DFT results

FeOCl-type ZrNCl, free-standing 2D crystal, number of layers: 1 by HSE06+D3(BJ) → calculated band gap 2.94 eV; vs measured: bulk ZrNCl (R-3m): band gap = 2.5 eV
monoclinic In4GaAs2N3 in C2/m, #12 by r2SCAN → calculated band gap 0.00 eV
(11-20) hexagonal K2AgAuTe2 surface in P-6m2, #187, 9.4-Å-thick slab by HSE06 → calculated band gap 2.59 eV
(100) orthorhombic Ti5Pd surface in Cmmm, #65, 8.7-Å-thick slab by vdW-DF-cx → calculated band gap 0.00 eV